Computed values

Compound & Space group & Case & Method & Remark & E$_{vac}$ − E$_{VBM}$ [eV] & experimental value \\
\hline
GdVO4 & - & (100) film, about 7 Å thick, with S for the outermost O & HISS & - & 7.26 & - \\
In4GaAs2Sb3 & Imm2 & (100) surface, 8.9 Å film & r2SCAN & - & 4.82 & - \\
barium metaniobate (BaNb$_2$O$_6$) & No. 12 & (010) facet, 7.8 Å film & PBEsol & - & 6.24 & - \\
RbNaHgF6 & P312 & (11-20) surface, 8.8 Å film & r²SCAN+SOC & - & 7.86 & - \\
hafnium(IV) nitride (Hf$_3$N$_4$) & No. 166 & (11$\bar{2}$0) facet, 5.1 Å film & HSE06 & - & 3.68 & - \\
KHoS$_2$(11$\bar{2}$0) slab & No. 166 & 4.0 Å film & HSE06 & not the ground state & 5.85 & - \\
Sc$_2$SiS(11$\bar{2}$0) slab & No. 166 & 3.7 Å film & r2SCAN & - & 4.39 & - \\
BaRh2F12 & P-1 & sheet, 1 layer & r2SCAN & - & 8.87 & - \\
CrAlSe$_3$ & No. 11 & free-standing 2D crystal, 1 layer & revTPSS & - & 5.70 & - \\
Na$_4$HgP$_2$(11$\bar{2}$0) slab & No. 166 & 7.5 Å film & revTPSS & - & 3.47 & - \\
Cd$_5$S$_2$Se$_3$(100) slab & No. 44 & 8.5 Å film & HSE06 & - & 6.41 & - \\
Mg$_2$HgS$_3$(010) slab & No. 43 & 6.1 Å film & SCAN+rVV10 & - & 6.31 & - \\
yttrium zirconate (Y$_2$Zr$_2$O$_7$) & No. 12 & (010) facet, 9.4 Å film & HSE12 & - & 7.13 & - \\
CdHgS$_2$ & - & slab model of the (100) surface, about 10 Å thick ({110} on the underlying cubic axes) & TASK & - & 5.93 & - \\
GaAlNSb(010) slab & No. 9 & 11.2 Å film & HISS+SOC & - & 4.99 & - \\
Ga$_6$PAs$_5$(010) slab & No. 8 & 17.9 Å film & r2SCAN & - & 5.18 & - \\
Ba2BiNbO6 & C2/m & (010) surface, 6.0 Å film & HISS & - & 6.81 & - \\
Al$_2$SbBi(110) slab & No. 122 & 4.4 Å film & r2SCAN & - & 5.10 & - \\
YBiO$_4$(001) slab & No. 13 & 10.9 Å film & mTASK & - & 7.43 & - \\
Pb$_4$SnS$_5$(110) slab & No. 87 & 6.6 Å film & PBEsol & - & 4.16 & - \\
ScIn2N3 & Immm & (010) surface, 7.0 Å film & r2SCAN & - & 4.24 & - \\
Pb2SSe & I41/amd & (110) surface, 4.2 Å film & TASK & - & 4.87 & - \\
rhombohedral tungsten disulfide & - & free-standing 2D crystal, 4 layers & r²SCAN+rVV10 & doubtful & 5.40 & WS2 (R3m): ionisation energy 5.74 eV (film, 1 layer) \\
SrAl$_2$Te$_4$ & - & slab model of the (100) surface, about 12 Å thick (on the ordered crystal's own axes) & PBEsol & - & 5.51 & - \\
RbAlPH(11$\bar{2}$0) slab & No. 186 & 4.0 Å film & WC & - & 3.38 & - \\
YInV$_2$O$_8$(100) slab & No. 119 & 7.0 Å film & HSE06 & - & 8.41 & - \\
potassium hexafluoroosmate(V) (KOsF$_6$) & No. 148 & (11$\bar{2}$0) facet, 11.3 Å film & optB86b-vdW & - & 7.31 & - \\
MgPb$_4$S$_4$Se(010) slab & No. 12 & 8.2 Å film & PBEsol & - & 4.69 & - \\
Pb$_5$CdS$_6$(10$\bar{1}$0) slab & No. 164 & 7.1 Å film & MS-PBEl & - & 5.02 & - \\
B4P3As & P3m1 & (11-20) surface, 8.1 Å film & optPBE-vdW & - & 5.74 & - \\
Li$_2$RaGeSe$_4$(100) slab & No. 121 & 3.5 Å film & HSE06 & - & 6.09 & - \\
SrCrMn2F8 & Cmmm & (100) surface, 7.0 Å film & r2SCAN & not the ground state & 3.93 & - \\